1. Ca2CdSb2 (space group Pnma): r2SCAN+rVV10 D<sub>calc</sub> 4.95 g/cm³, energy relative to competing phases -53 meV per atom, cohesive energy per atom 3.23 eV atom⁻¹
2. Ta<sub>3</sub>SI<sub>7</sub> (space group Cm), start: r²SCAN: GW (G₀W₀@r2SCAN) computed bandgap 1.2 eV
3. Be<sub>2</sub>Ni<sub>2</sub>Si (space group P-4c2): r2SCAN D<sub>calc</sub> 5.18 g/cm³, cohesive energy per atom 4.46 eV atom⁻¹, electronic density of states at the Fermi level N(E<sub>F</sub>) 0.183 per eV per atom
4. V<sub>4</sub>Mn<sub>3</sub>Cs<sub>4</sub>O<sub>15</sub> (space group R3): r2SCAN+U D<sub>calc</sub> 3.69 g/cm³, energy relative to competing phases 54 meV per atom
5. ZrFeI (space group P-3m1): HSE06 computed bandgap 0.0 eV
6. SrSi (space group P21/c): r2SCAN formation energy from the elements -0.5 eV atom⁻¹ [measured: SrSi (Cmcm): formation enthalpy = -103.4 kJ/mol, or -0.5358 eV/atom (powder, 298 K, Knudsen effusion mass spectrometry and weight loss)]
7. GdMgAu (space group P-62m): PBE maximum local magnetic moment 7.01 μ_B, saturation magnetization 0.00 T, modulus of the electron spin polarization P(E<sub>F</sub>) 0.0 %, FM stabilisation energy against the most favourable competing order -8 meV per magnetic atom
8. half-Heusler CoZrSb: r2SCAN+rVV10 volume per atom 18 Å³ per atom
9. CaBe(CO3)2 (space group Ibam): HSE06 volume per atom 10 Å³ per atom
10. IrPSe (space group P2<sub>1</sub>3): HSE06 computed minimum vertical gap between the valence and conduction bands 2.73 eV
11. vysotskite (PdS) (space group P42/m): r2SCAN D<sub>calc</sub> 6.61 g/cm³, energy relative to competing phases -128 meV per atom, cohesive energy per atom 3.99 eV atom⁻¹ [measured: density = 6.7 g/cm³ (tetragonal, 298 K), cohesive energy = 724 kJ/mol (heats of formation)]
12. MgCsI<sub>3</sub> (space group Pm-3m): an optimally tuned hybrid with spin-orbit coupling computed bandgap 3.2 eV [measured: MgCsI3 (CsNiCl3 type, P63/mmc): band gap = 4.8 eV (approximate value)]
13. CsScI3 (space group P63/mmc): r2SCAN+rVV10 magnetic moment 0.0 μB per atom
14. FeMnRbS<sub>3</sub> (space group C2/c): r2SCAN+rVV10 formation energy from the elements -1.0 eV atom⁻¹
15. VCrAlLiO<sub>7</sub> (space group C2): r2SCAN formation energy from the elements -2.5 eV atom⁻¹
16. Mn<sub>2</sub>MgCaGe<sub>2</sub> (space group P4mm): r2SCAN D<sub>calc</sub> 4.52 g/cm³, cohesive energy per atom 3.45 eV atom⁻¹, electronic density of states at the Fermi level N(E<sub>F</sub>) 0.172 per eV per atom
17. NOI (space group C2/m): r2SCAN+rVV10 formation energy from the elements 0.2 eV atom⁻¹
18. InPO<sub>4</sub>·H<sub>2</sub>O (space group P-1): PBE D<sub>calc</sub> 3.89 g/cm³, energy relative to competing phases 4 meV per atom, cohesive energy per atom 4.56 eV atom⁻¹ [measured: density = 4.088 g/cm³ (triclinic, calculated from X-ray cell)]
19. Be<sub>11</sub>CP<sub>6</sub> (space group R3): diffusion Monte Carlo on cohesion (with LDA's fixed nodes) DMC atomization energy per atom 3.82 eV atom⁻¹
20. Na<sub>4</sub>Al<sub>3</sub>Si<sub>3</sub>O<sub>14</sub> (space group C2): PBEsol volume per atom 14 Å³ per atom
21. MoAgCs<sub>2</sub>Cl<sub>6</sub> (space group R3): r2SCAN+U+rVV10 D<sub>calc</sub> 3.99 g/cm³, energy relative to competing phases 26 meV per atom
22. PtHfSi (space group Pnma): PBE modulus of rigidity 100.5 GPa, Young's modulus E 257 GPa
23. Ru<sub>2</sub>ScC<sub>2</sub> (space group Pbcm): r2SCAN volume per atom 11 Å³ per atom
24. Hf<sub>3</sub>Cd<sub>2</sub>O<sub>8</sub> (space group C2/m): r2SCANh volume per atom 14 Å³ per atom